| crystal | symmetry | case | method | remark | result | experiment |
|---|---|---|---|---|---|---|
| As2O3 | Fdd2 | - | PBE+D4 | - | hole effective mass (harmonic mean over directions) 1.314 m_0 | - |
| Al2PBi | R3m, No. 160 | - | PBE | doubtful | DOS within ~0.2 eV of E_F 0.049 states/eV per atom | - |
| tetragonal zirconium dioxide | - | biaxially strained by -3.6% in the (110) plane, cell otherwise fixed | GW (G0W0@PBE) | - | calculated smallest valence-to-conduction band gap at the same k-point 5.402 eV | ZrO2 (tetragonal, P42/nmc): smallest direct gap 5.87 eV (film, nanostructure, 5 nm layers in Al2O3 nanolaminate, Al2O3 absorption subtracted, optical transmission and reflection) |
| CrTiCN | R3m, No. 160 | biaxially strained by -3% in the (0001) plane, cell otherwise fixed | optB88-vdW | - | DOS within ~0.2 eV of E_F 0.678 states/eV per atom; average electron speed at the Fermi level 2.209 10⁵ m/s; spin polarization near E_F 42.38 % | - |
| In2AlN2Sb | P3m1, No. 156 | - | PBEsol | - | ΔH_f -0.19 eV atom⁻¹ | - |
| Ag (elemental silver) | - | - | PBE | - | DOS within ~0.2 eV of E_F 0.275 states/eV per atom; average electron speed at the Fermi level 13.92 10⁵ m/s; polycrystalline shear modulus in the Voigt-Reuss-Hill approximation 27.20 GPa; Young's modulus (Voigt–Reuss–Hill average) 74.23 GPa; single-crystal elastic constant C11 110.8 GPa; single-crystal elastic constant C12 81.52 GPa | shear modulus 30 GPa (fcc), Young's modulus 75.8 GPa (fcc), C11 119 GPa (single crystal), C12 93.4 GPa (fcc, 298 K) |
| NbSiC2 | P3m1, No. 156 | - | PW91 | - | DOS within ~0.4 eV of E_F 0.312 states/eV per atom | - |
| NiGaAlO4 | Imma, No. 74 | - | PBE+U | - | ΔH_f -2.36 eV atom⁻¹ | - |
| Ti2N2O | Cmc21, No. 36 | - | GLLB-SC | - | electron band mass 1.02 m_0 | - |
| L12 Pt3Zn | Pm-3m | - | PBE | - | DOS within ~0.2 eV of E_F 0.847 states/eV per atom; average electron speed at the Fermi level 4.500 10⁵ m/s; polycrystalline shear modulus in the Voigt-Reuss-Hill approximation 72.65 GPa; Young's modulus (Voigt–Reuss–Hill average) 195.8 GPa; single-crystal elastic constant C11 276.5 GPa; single-crystal elastic constant C12 183.6 GPa | - |
| ordered Sn0.5Ge0.5Se | Cm, No. 8 | - | PET-OMat-S (machine-learned potential) | - | ΔH_f -0.33 eV atom⁻¹ | - |
| PdMn | Pm-3m, No. 221 | keeping the HgMn lattice | PBEsol | - | mean nearest-neighbor separation 2.802 angstrom; average nearest-neighbor distance at the 8-coordinate Pd site 2.802 angstrom | - |
| ordered Zr0.5Hf0.5O2 | P-4m2, No. 115 | biaxially strained by +2% in the (001) plane, cell otherwise fixed | RPBE | - | calculated VBM–CBM gap 3.95 eV | - |
| cubic silver(I) oxide | - | - | LDA | - | volume per atom 16.9 Å³ per atom | volume 17.50 Å³/atom (diffraction) |
| HfReS2Se2 | P3m1, No. 156 | - | PBE+D3(BJ) | - | volume per atom 20.5 Å³ per atom | - |
| ZrNb2TaSi8 | C222, No. 21 | under biaxial strain of +2.4% in the (001) plane | r2SCAN | - | calculated VBM–CBM gap 0.00 eV | - |
| ordered Sn0.5Ge0.5 | C2/m, No. 12 | under biaxial strain of +0.75% in the (001) plane | r2SCAN | doubtful: it includes the strain energy of another functional's geometry | total energy per atom referenced to zero strain -0.579 meV atom⁻¹ | - |
| TiHfCN | R-3m, No. 166 | +2% strain applied along the [11-20] axis | WC | - | DOS within ~0.2 eV of E_F 0.321 states/eV per atom | - |
| B2 nickel monoaluminide | - | under biaxial strain of +0.75% in the (001) plane | PBEsol | - | DOS within ~0.2 eV of E_F 0.413 states/eV per atom; average electron speed at the Fermi level 7.375 10⁵ m/s; total energy per atom referenced to zero strain 0.480 meV atom⁻¹; ⟨σ_∥⟩ (tension positive) 0.978 GPa | - |
| zinc-blende boron phosphide | - | biaxially strained by +3% in the (001) plane, cell otherwise fixed | PBEsol | - | mean nearest-neighbor separation 1.997 angstrom; smallest first-neighbour distance of boron 1.997 angstrom; maximum distance from B to its first-shell neighbors 1.997 angstrom | - |
| InSe (indium monoselenide) | Pnnm, No. 58 | - | AM05 | doubtful: it relaxed to a cell whose proportions differ from the given one's by over 8% | volume per atom 26.5 Å³ per atom | - |
| Ga2InSbAs2 | P3m1, No. 156 | - | PBEsol | - | ΔH_f -0.14 eV atom⁻¹ | - |
| Sn3SeO6 | P-1 | -0.8% biaxial strain in the (001) plane | rev-vdW-DF2 | - | calculated VBM–CBM gap 1.50 eV | - |
| rutile GeO2 | P42/mnm | +1.6% biaxial strain in the (001) plane | MACE-MPA-0 (machine-learned potential) | - | lowest q = 0 optical phonon frequency ν_opt (minus sign if imaginary) 160.2 cm⁻¹ | - |